Calculations on monoclinic Ge2 Si2 V3 Zr1 in Pm, No. 6 with PBEsol yield a theoretical density of 6.310 g cm⁻³, a ⟨dNN⟩ of 2.475 Å, a length of lattice vector a of 4.972 Å, a b-axis lattice constant of 3.650 Å, a lattice parameter c of 6.888 Å and a β angle of the conventional unit cell of 110.3 degrees. With PET-OMat-S (machine-learned potential), we obtain for orthorhombic Ge1 Si1 Ta1 Ti1 in Pmm2, No. 25 a GH of 51.89 GPa, a modulus of elasticity (Hill average) of 138.7 GPa, an isotropic Poisson ratio (VRH) of 0.337, a longitudinal sound velocity vl (polycrystalline) of 4.990 km/s, a vt (polycrystal) of 2.475 km/s and a Debye temperature from elastic wave velocities of 327.2 K. With HSE06, we obtain for trigonal Ag2 Br1 Cl1 in P3m1, No. 156 a calculated smallest valence-to-conduction band gap at the same k-point of 2.467 eV. Calculations on hexagonal diamond (C) with SevenNet-l3i5 (machine-learned potential) (remark: without LO-TO splitting) yield a highest phonon wavenumber at q = 0 (without LO–TO splitting) of 1413 cm-1. Measurements on C (diamond, Fd-3m) find a highest zone-centre phonon of 1332 cm⁻¹ (single crystal, Raman). Calculations on rhombohedral Al2 Ga3 In1 N6 in R3, No. 146 (under biaxial strain of +1.5% in the (0001) plane) with PBEsol yield a volume of 11.9 Å³ per atom. With PBEsol, we obtain for MgZn4O5 in R3m (+2% biaxial strain in the (10-10) plane, other dimensions held) an electron effective mass of 0.16 m_e. Calculations on tetragonal Nb1 O8 Rb3 in I-42m, No. 121 (under biaxial strain of -1% in the (100) plane) with PBE yield a volume of 17.5 Å³ per atom. Calculations on monoclinic Nb2 O10 Sb1 V1 in Pm, No. 6 with revTPSS yield a calculated bandgap of 0.71 eV. Calculations on rhombohedral Al3 In1 O8 Zn2 in R-3m, No. 166 with MACE-MPA-0 (machine-learned potential) yield an enthalpy of formation of -2.45 eV atom⁻¹. With PBE+D3(BJ), we obtain for monoclinic Nb2 O5 in P2₁/m, No. 11 (uniaxially strained by -2.4% along [100]) a length of lattice vector a of 6.526 Å, a b-axis lattice constant of 3.822 Å, a lattice parameter c of 7.113 Å, a theoretical density of 4.976 g cm⁻³, a ⟨dNN⟩ of 1.843 Å and a smallest first-neighbour distance of oxygen of 1.716 Å. When unstrained Nb2 O5 (phase not stated) is measured, the density is 4.6 g/cm³ (given as specific gravity). Calculations on orthorhombic Al4 Ta1 W1 in Cmmm, No. 65 with PET-OMAD-S (machine-learned potential) yield an enthalpy of formation of -0.04 eV atom⁻¹. Calculations on trigonal Al1 Ga1 N2 in P3m1, No. 156 (P3m1 configuration, 12% heteroatomic pairs) with optB86b-vdW (remark: doubtful: it includes the strain energy of another functional's geometry) yield an energy relative to the P3m1 ordering with 25% unlike pairs of -0.791 meV atom⁻¹. With PBEsol, we obtain for InGa4Al3Sb8 in R3m (at 4 GPa) a length of lattice vector a of 4.279 Å, a lattice parameter c of 83.77 Å, a theoretical density of 5.434 g cm⁻³, a ⟨dNN⟩ of 2.606 Å, a smallest first-neighbour distance of aluminum of 2.612 Å and a largest Al–ligand distance in the first coordination shell of 2.617 Å. With rev-vdW-DF2, we obtain for orthorhombic Br1 Cl5 Ru2 in Amm2, No. 38 (under biaxial strain of -3% in the (001) plane) a volume of 22.0 Å³ per atom. Calculations on delafossite CuInO₂ in R-3m, No. 166 (under biaxial strain of +1.5% in the (11-20) plane) with PBE yield a volume of 14.6 Å³ per atom. In experiments on unstrained CuInO2 (R-3m), the volume is 13.60 Å³/atom (diffraction). With PBE, we obtain for monoclinic Al1 As4 Ga2 In1 in Cm, No. 8 (fixed InGa₂AlP₄ cell) a harmonic mean of the directional hole effective masses of 0.148 m_e. Calculations on orthorhombic Ba1 O3 Pd1 Sr1 in Imm2, No. 44 (at 3 gigapascals) with MACE-MPA-0 (machine-learned potential) yield a volume of 16.4 Å³ per atom. Calculations on monoclinic F11 I2 Ta2 in C2, No. 5 with LDA yield an electronic density of states near the Fermi level (within about 0.4 eV) of 0.162 states/eV per atom. Calculations on Ta2NbN3 in P-6 with PET-MAD-S 1.6 (machine-learned potential) yield an enthalpy of formation of -1.30 eV atom⁻¹. Calculations on hexagonal Mo2 N3 W1 in P-6m2, No. 187 with PBE yield a volume of 10.1 Å³ per atom. With LAK, we obtain for tetragonal La2 Mg1 O6 Si1 in P4/mmm, No. 123 an electron effective mass of 0.57 m_e. With PBEsol, we obtain for wurtzite SiGe in P6₃mc, No. 186 an electron effective mass of 0.27 m_e. With PBE, we obtain for orthorhombic Ag1 Ca1 O2 in Cmme, No. 67 (remark: doubtful: it includes the strain energy of another functional's geometry) an enthalpy of formation of -1.54 eV atom⁻¹. With LDA, we obtain for InVP2Br2 in P-6m2 (-1% uniaxial strain along [1-100]) an electronic density of states near the Fermi level (within about 0.2 eV) of 0.533 states/eV per atom, a strain energy per atom of 0.391 meV atom⁻¹ and an axial stress under uniaxial loading (tensile positive) of -0.582 GPa.